PBEsol run on Ga2AsSb in R3m, +4.5% uniaxial strain along [0001] finished: volume per atom = 26 Å³/atom
PBEsol run on Li (metallic lithium) in Im-3m, input structure in space group I-43d finished: volume per atom = 20 Å³/atom [measured: volume 21.61 Å³/atom (293 K, diffraction)]
optB88-vdW run on Sn2NbSe3Te3 in P3m1 finished: volume per atom = 28 Å³/atom
PBEsol run on SnTiO2Se in Pmm2, at 5 GPa finished: volume per atom = 15 Å³/atom
LDA run on ordered MoSe1.5Te0.5 in P3m1, (0001) biaxial strain, ε = +0.75% finished: volume per atom = 21 Å³/atom
PBE+D3(BJ) run on C (carbon) in Fd-3m finished: volume per atom = 6 Å³/atom [measured: volume 5.67 Å³/atom (323 K, diffraction)]
PBEsol run on ScGaO3 in R32, R32 site ordering, fraction of unlike pairs = 12% finished: volume per atom = 11 Å³/atom
PBEsol run on Ga6N5P in Cm, +3% uniaxial strain along [010] finished: volume per atom = 13 Å³/atom
MACE-MPA-0 (machine-learned potential) run on BaCuCoAs2 in I-4m2, (001) biaxial strain, ε = -2% finished: volume per atom = 21 Å³/atom
PBEsol run on ordered Sc0.75Al0.25N in Pmmm finished: volume per atom = 11 Å³/atom
MACE-MPA-0 (machine-learned potential) run on NaLiNbO2 in P3m1, at 2.5 GPa finished: volume per atom = 13 Å³/atom
PBEsol run on NiCoIn in P63/mmc (remark: doubtful) finished: volume per atom = 13 Å³/atom